Computed values

| compound | symmetry | system | method | result | experiment |
|---|---|---|---|---|---|
| CsBaAlF6 | F-43m | - | HSE06 | mean atomic volume 16.8 Å³ per atom | - |
| ZnTaO₂N | Cc, #9 | - | HSE06 | calculated band-gap energy 3.87 eV | - |
| NiRhAs | P4/nmm | - | PBE | net magnetic moment μ 0.00 Bohr magnetons per atom | - |
| LiMo2F7 | C2/m | - | r²SCAN+U | net magnetic moment μ 0.60 Bohr magnetons per atom | - |
| cubic Laves phase TaCo₂ | - | - | r²SCAN | B0 229 GPa | - |
| SrMnTeO₆ | P312, #149 | - | a Pourbaix diagram (r²SCAN+U, with tabulated energies of ions and oxides) | maximum fraction of atoms other than O and H dissolved or released as gas at pH 0 between 1.23 and 1.8 V 100 %; volume of O-bearing solid corrosion products normalised to the parent volume where the parent is least stable in the 1.23 to 1.8 V window at pH 0 0.0 | - |
| Co₂(AsO₄)(OH) | Pnnm, #58 | - | r²SCAN+U | mean atomic volume 12.0 Å³ per atom | volume 11.88 Å³/atom (293 K, diffraction) |
| Ag(NO2)2 | C2/m | - | HSE06 | calculated band-gap energy 0.69 eV | - |
| Rb₃FeS₃ | P6̄2m, #189 | - | PBE | maximum atomic magnetic moment μ_max 2.95 Bohr magnetons; magnetisation μ0M 0.20 T; Fermi-level spin polarization magnitude 65 %; E(lowest non-FM order) − E(FM) 11 meV per magnetic atom | - |
| K₄BaF₆ | C2/m, #12 | - | HSE06 | calculated band-gap energy 7.83 eV | - |
| CrVO₃ | R32, #155 | - | r²SCAN+U | mass density 5.04 g/cm³; energy relative to competing phases 3 meV per atom | - |
| CsHgCl3 | I4/mcm | - | HSE06 under pressure (with r²SCAN's cells and pressures) | derivative of the HSE06 energy gap with respect to ln V 6.57 eV; dE_g/d ln V of the lowest direct gap (HSE06) 7.03 eV | - |
| Ca(SeH)Br | P6₃mc, #186 | - | G0W0@r²SCAN | offset of the lowest direct bandgap above the fundamental bandgap in one-shot GW before excitonic corrections 0.00 eV | - |
| AuPTe | P2₁2₁2₁, #19 | - | HSE06 | calculated smallest direct gap 1.00 eV | - |
| EuIn4 | C2/m | - | PBE | mass density 7.16 g/cm³; energy relative to competing phases 38 meV per atom; cohesive energy 2.53 eV/atom; total density of states (TDOS) at EF 0.51 per eV per atom | - |
| Li3Ba3Sn2As | P-6m2 | no spin | r²SCAN | G 19 GPa; elastic modulus (E) 46 GPa | - |
| Cr₃V₃O₁₀ | P1̄, #2 | - | r²SCAN+U | calculated band-gap energy 0.64 eV | - |
| CdSb-type ZnAs | - | - | r²SCAN | net magnetic moment μ 0.00 Bohr magnetons per atom | - |
| Tl₂HgSiTe₄ | C222, #21 | - | r²SCAN+rVV10 | net magnetic moment μ 0.00 Bohr magnetons per atom | - |
| MgBrCl | P3m1, #156 | - | HSE06+D3 | net magnetic moment μ 0.00 Bohr magnetons per atom | - |
| Th2IBrCl6 | C2 | - | r²SCAN+rVV10 | mean atomic volume 31.4 Å³ per atom | - |
| BeH2B2O5 | C2 | - | r²SCAN | ΔHf -2.15 eV/atom | - |
| KMgBi | P4/nmm, #129 | - | r²SCAN with spin-orbit coupling | signed inversion gap at the r2SCAN level (positive if normal, negative if inverted) 0.43 eV | - |
| RbF | Pm3̄m, #221 | - | r²SCAN | mass density 4.51 g/cm³; energy relative to competing phases 52 meV per atom; cohesive energy 3.63 eV/atom | RbF (Fm-3m): cohesive energy 169.8 kcal/mol, or 3.682 eV per atom; RbF (rock-salt, Fm-3m): density 3.74 g/cm³ |
| ZrNbB4 | P6/mmm | - | r²SCAN | mass density 6.47 g/cm³; energy relative to competing phases -2 meV per atom; cohesive energy 7.06 eV/atom; total density of states (TDOS) at EF 0.23 per eV per atom | - |
| Co₂VSi | Fm3̄m, #225 | - | r²SCAN | G 110 GPa; elastic modulus (E) 287 GPa | - |
| LiCrF₄ | P2/c, #13 | - | PBE | net magnetic moment μ 0.50 Bohr magnetons per atom | - |
| matlockite-type CaHCl | - | - | GW (G0W0@r²SCAN) | calculated band-gap energy 6.40 eV | - |
| CuS2 | Pa-3 | - | PBE | mass density 4.30 g/cm³; energy relative to competing phases 36 meV per atom; cohesive energy 3.31 eV/atom; total density of states (TDOS) at EF 0.50 per eV per atom | density 4.24 g/cm³ (pyrite type) |
| C₄O₂S₄ | P2₁/c, #14 | - | r²SCAN+D4 | mass density 1.95 g/cm³; energy relative to competing phases 274 meV per atom | - |
| SrRuP | P2₁3, #198 | - | r²SCAN+rVV10 | ΔHf -0.76 eV/atom | - |
| Mn₂OS | Pmc2₁, #26 | - | PBE | mass density 4.13 g/cm³; energy relative to competing phases 15 meV per atom; cohesive energy 4.50 eV/atom | - |